Simulation summary

## La4GaPS2 (P2/m)
PET-OMat-S (machine-learned potential) results
V/N: 27.4 Å^3/atom

## CaSiPAs (No. 24)
PBEsol results
V/N: 22.2 Å^3/atom

## LaYO2BrI (Imm2)
SCAN+rVV10 results
V/N: 23.1 Å^3/atom

## cadmium gallium oxide spinel
PET-OMAD-S (machine-learned potential) results
V/N: 11.5 Å^3/atom

## ZnTe (F-43m), +1% uniaxial strain along [111]
r2SCAN results
V/N: 28.7 Å^3/atom
experiment: unstrained ZnTe (F-43m): volume = 28.08 Å³/atom (diffraction)

## CaAuInGa (No. 12), under an applied pressure of 4.5 GPa
HSE06 results
V/N: 20.6 Å^3/atom

## Sn<sub>2</sub>TaS<sub>3</sub>Te<sub>3</sub> (No. 156)
optB88-vdW results
V/N: 26.9 Å^3/atom

## magnesium carbodiimide (No. 194)
PBEsol results
V/N: 10.9 Å^3/atom

## Heusler ScAu<sub>2</sub>Al
N12 results
V/N: 17.4 Å^3/atom

## Ag10PtAu (Fmmm), -1.5% biaxial strain in the (100) plane
HSEsol results
V/N: 16.4 Å^3/atom

## MgZnSeS (P1)
HISS results
V/N: 22.2 Å^3/atom

## In2GaAs2Sb (P3m1), -0.8% uniaxial strain along [0001]
r2SCAN results
V/N: 28.6 Å^3/atom

## CdSnAsSb (No. 24)
CAM-B3LYP results
V/N: 31.4 Å^3/atom

## RbAgO<sub>2</sub> (No. 47)
SCAN results
V/N: 17.2 Å^3/atom

## YZr4O9 (P1)
PET-OMat-S (machine-learned potential) results
V/N: 12.4 Å^3/atom

## BeZn<sub>3</sub>S<sub>4</sub> (No. 115)
PBEsol results
V/N: 17.9 Å^3/atom

## Cu<sub>2</sub>TlBSe<sub>4</sub> (No. 82)
HSE06 results
V/N: 21.2 Å^3/atom

## MgCuAl (No. 107)
PET-MAD-S 1.6 (machine-learned potential) results
V/N: 15.6 Å^3/atom

## Ba<sub>2</sub>GaNbO<sub>6</sub> (No. 225)
LDA results
V/N: 12.7 Å^3/atom

## LaCaPtAl (No. 160)
AM05 results
V/N: 29.6 Å^3/atom

## Ir<sub>7</sub>In (No. 225)
SOGGA results
V/N: 14.5 Å^3/atom

## indium pyrosilicate (No. 12), ε_[001] = -2%, uniaxial
r2SCAN results
V/N: 11.9 Å^3/atom
experiment: unstrained In2Si2O7 (C2/m): volume = 11.89 Å³/atom (300 K, diffraction)

## germanium(IV) selenide (No. 205)
r2SCAN+rVV10 results
V/N: 24.8 Å^3/atom

## B3 zinc monoxide
PBEsol results
V/N: 11.8 Å^3/atom
experiment: ZnO (P63mc): volume = 11.80 Å³/atom (diffraction)